Experimentally, InSb (F-43m) has a volume of 33.98 Å³/atom (diffraction). We ran DFT-PBEsol on wurtzite InSb (P63mc) and found that its volume per atom is 34.7 Å^3/atom. Experimentally, YNbO4 (C2/c) has a band gap of 4.4 eV (transmittance). When fergusonite yttrium niobate is calculated with HSE06@PBE, the theoretical minimum direct energy gap is 5.766 eV. When Ti2InC MAX phase is calculated with DFT (r2SCAN), the volume per atom is 15.0 Å^3/atom. We ran RPBE on titanium mononitride (P63/mmc) (remark: doubtful) and found that its average band velocity magnitude at E_F is 3.473 10⁵ m/s. We ran MACE-MPA-0 (machine-learned potential) on GaAlBP3 (C2221) and found that its lowest ω_opt(Γ) (< 0 if imaginary) is 99.18 cm^-1. When zinc blende SiGe (F-43m) (biaxially strained by -1% in the (001) plane) is calculated with DFT-PBEsol, the volume per atom is 21.0 Å^3/atom. When TaNO (C2/m) (+1.6% strain along the [100] axis, no transverse cell relaxation) is calculated with MACE-MPA-0 (machine-learned potential), the strain energy per atom is 3.440 meV/atom and the uniaxial stress (+ tensile, − compressive) is 4.853 GPa. We ran DFT-PBE on hcp gold (P63/mmc) (applied [1-100]–[0001] shear of +3.6%) and found that its average nearest-neighbour interatomic distance is 2.912 Å, its smallest first-neighbour distance of gold is 2.912 Å and its distance from gold to the furthest atom in its first coordination sphere is 3.035 Å. We ran SevenNet-0 (machine-learned potential) on Sn2NbZrO6 (P4/mmm) (remark: without LO-TO splitting) and found that its maximum zone-center phonon frequency (no LO-TO splitting) is 634 cm^-1. We ran rev-vdW-DF2 on CrNiAs2Se6 (C2) (pressurized to 2 GPa) and found that its distance from nickel to the furthest atom in its first coordination sphere is 2.425 Å and its volume strain ε_V is -4.861 %. When Bi2Sb2S3Se3 (R3m) (pressurized to 1 GPa) is calculated with PBE+D3(BJ), the volume strain ε_V is -2.451 %. When h-boron nitride (initial space group P63/mmc) is calculated with GFN1-xTB (tight binding), the energy relative to the P-6m2 phase is -0.34 meV/atom. When Nb4AsP3 (Pmm2) (-1% biaxial strain in the (001) plane) is calculated with DFT (r2SCAN), the volume per atom is 16.2 Å^3/atom. We ran PET-OMat-S (machine-learned potential) on SnGeSb4Se8 (Cm) ((010) in-plane biaxial strain of +3%, no out-of-plane cell relaxation) and found that its strain energy per atom is 3.849 meV/atom and its mean in-plane stress (negative in compression) is 0.569 GPa. We ran RPBE on Ni2GeSi (Pmc21) and found that its density of states at the Fermi level is 0.283 states/eV per atom. Measurements on ScN (Fm-3m) find a formation enthalpy of -75 kcal/mol (298 K). We ran PET-MAD-S 1.6 (machine-learned potential) on rock-salt ScN (Fm-3m) and found that its ΔE_f is -2.23 eV/atom. Experimentally, VO2 (P42/mnm) has a density of 4.65 g/cm³ (tetragonal, theoretical density) and a = 4.55, c = 2.87 Å (rutile type). When vanadium dioxide(R) is calculated with DFT-PBEsol, the density is 4.717 g cm⁻³, the average nearest-neighbour interatomic distance is 1.913 Å, the lattice constant a is 4.554 Å, the length of lattice vector c is 2.816 Å and the average of the 6 shortest interatomic distances from the V site is 1.917 Å. We ran DFT-PBE on ScInN2 (R-3m) and found that its stiffness matrix element C13 is 87.35 GPa, its stiffness matrix element C33 is 337.7 GPa and its stiffness matrix element C44 is 77.16 GPa. We ran hybrid DFT (HSE06) on PbHgTe2 (P3m1) (remark: doubtful: the step to a band edge, which was taken from another method's bands, may not hold here) and found that its theoretical electronic band gap is 0.83 eV. When Zr3Mn8Si (P3m1) (ferromagnetic) is calculated with DFT-PBE, the net spin moment is 0.13 Bohr magnetons per atom. When LiAu6Cd (P4/mmm) is calculated with SevenNet-0 (machine-learned potential) (remark: without LO-TO splitting), the maximum zone-center phonon frequency (no LO-TO splitting) is 291 cm^-1. When Sb2STe2 (Cm) is calculated with PBEsol+D3, the theoretical electronic band gap is 0.19 eV. We ran DFT-PBEsol on AgS (C2/c) and found that its smallest first-neighbour distance of sulfur is 2.412 Å and its distance from sulfur to the furthest atom in its first coordination sphere is 2.517 Å. We ran DFT-PBE on Lu3PtNi3Cd8 (Fm-3m) and found that its lattice constant a is 13.28 Å. As measured, CaCl2 (deformed rutile, Pnnm) has a static permittivity of 10.5. When CaCl2 (R-3m) is calculated with PBE+D3(BJ), the static dielectric constant ε_0 is 5.5. We ran DFT (r2SCAN) on cesium hexaiodoplatinate (Fm-3m) (biaxially strained by +1.6% in the (111) plane) and found that its strain energy per atom is 1.429 meV/atom and its mean in-plane stress (negative in compression) is 0.309 GPa. When MgCdSn2O6 (R3) is calculated with MACE-MPA-0 (machine-learned potential), the stiffness matrix element C44 is 42.42 GPa, the polycrystalline Poisson's ratio ν (Hill average) is 0.315, the longitudinal sound velocity v_l (polycrystalline) is 5.794 km/s, the transverse sound velocity v_t of the polycrystalline aggregate is 3.009 km/s and the Debye temperature derived from elastic moduli is 431.9 K. When cubic CaVO3 (Pm-3m) (pressurized to 3 GPa) is calculated with DFT (LDA), the volume per atom is 10.2 Å^3/atom. We ran DFT-PBE on HfZr3Si3Ge (Pm) and found that its ΔE_f is -0.87 eV/atom. When MoRu2Ir2Al4 (P3m1) (uniaxial strain ∥ [0001]: +1.5%) is calculated with CHGNet 0.3.0 (machine-learned potential), the volume per atom is 17.4 Å^3/atom. When NbWS3Se (P3m1) (biaxially strained by +2.4% in the (0001) plane) is calculated with PBE+D3(BJ) (remark: doubtful: the average over energy may be far from the value at the Fermi level itself, and can even change the other way), the density of states N(E) averaged over approximately E_F ± 0.2 eV is 0.470 states/eV per atom. When BiSb3Se2Te4 (R3m) (biaxially strained by -1.5% in the (0001) plane) is calculated with PBE+D3(BJ), the volume per atom is 29.8 Å^3/atom.